DFT results

Crystal; Space group; System; experiment; Method; Formation energy per atom [eV atom⁻¹]
Th3Sn; Pm-3m; -; -; r²SCAN; -0.3
Na7Ca4Bi5; I-4; -; -; r²SCAN; -0.8
ZrOTe; P4/nmm; -; -; r2SCAN+rVV10; -2.4
Ba₅In₂Sn; I4/mcm; -; -; r2SCAN+rVV10; -0.6
FeIrSeCl₅; P1̄; -; -; r2SCAN+U+rVV10; -0.8
CsTl3Te4; P4/mcc; no spin; -; r2SCAN+rVV10; -0.5
LuHfFe₃Ga; P3̄m1; -; -; r²SCAN; -0.3
Ra3BiO3Br3; R3m; -; -; r2SCAN+rVV10; -2.4
Ca₂Be₂AsP₃; Pm; -; -; r²SCAN; -0.8
Cs₂AgF₆; I4/mmm; -; -; r2SCANh; -2.0
AgZnI3; Cm; -; -; r2SCAN+rVV10; -0.5
Li₂CoSiO₄ (lithium cobalt silicate); P1; -; -; r2SCAN+U; -2.4
Na₄FeO₃; Cc; -; formation enthalpy -1206 kJ/mol (298 K, acid solution calorimetry); r²SCAN; -1.4
Rb₂SeCl₆; Fm3̄m; -; -; GGA-PBE; -1.2
CsSr₂NpO₆; R3m; -; -; r²SCAN; -2.8
Rb₃ZrBBr₁₀; R3m; -; -; r²SCAN; -1.5
Ag₅Ta₂Nb₃S₁₀; R3m; -; -; r2SCAN+rVV10; -0.9
MnSO₄ (manganese(II) sulfate); I4₁/amd; -; MnSO4 (Cmcm): formation enthalpy -254.6 kcal/mol, or -1.8401 eV/atom (298 K, evaluated from literature data); r2SCAN+U; -1.8
orthorhombic antimony triselenide; -; -; formation enthalpy -127.9 kJ/mol (powder, 298.15 K, direct-synthesis block calorimetry); r2SCAN+rVV10; -0.3
ThRhGe; I4₁md; -; -; GGA-PBEsol; -0.9
GeAsS; P3̄m1; -; -; r2SCAN+D4; -0.2
PuSiO4; I41/amd; -; -; r²SCAN; -3.2
Rb₂AlS₂I; C2/m; -; -; HSEsol; -1.5
Zr₄VGaSb₂; I4/mcm; -; -; GGA-PBE; -0.6
MnFeF₆; C2; -; -; r2SCAN+U; -2.7
ScCrC₂; P6₃/mmc; -; -; r²SCAN; -0.4
Sr₂CoO₂(BO₃); P1; -; -; r2SCAN+U; -2.6
LiNd2HO3; Immm; -; -; r²SCAN; -2.8
Sc₆NiSi₃; Cmcm; spin-restricted; -; GGA-PBE; -0.7
VOsBe; Pnma; -; -; r²SCAN; -0.2
Sr4MnO5; C2/m; -; -; r2SCAN+U; -2.8
FeO3; Pm-3m; -; -; r2SCAN+U; -0.3